orthorhombic CrSBr in Pmmn, at a pressure of 2 GPa / PBEsol / net magnetization: 1.00 μB/atom; vs expt.: CrSBr (orthorhombic layered van der Waals, Pmmn) at ambient pressure: saturation moment per atom = 0.9167 μB (single crystal, in a saturating field, magnetization)
tetragonal Zr2AuCuSi4 in P-4m2 / PET-MAD-S 1.6 (machine-learned potential) / lowest zone-center optical phonon frequency (negative if imaginary): 98.43 cm^-1
tetragonal Mg5S2Se2Te in I-4m2 / PBE+D3(BJ) / volume: 26.2 Å3/atom
hexagonal V6AlSb in P-6m2, at a pressure of 7.5 GPa / CHGNet 0.3.0 (machine-learned potential) / volume: 14.2 Å3/atom
KBaFeO3 in Cmce / PBE+U / enthalpy of formation: -2.22 eV atom⁻¹
monoclinic B3V3N8 in Pm / PBE (remark: doubtful) / enthalpy of formation: -0.53 eV atom⁻¹
RuPtCo4Si6 in I-42m / LDA / volume: 12.9 Å3/atom
hexagonal SnC in P6_3mc, at a pressure of 16 GPa / PET-OMat-S (machine-learned potential) / volume: 14.8 Å3/atom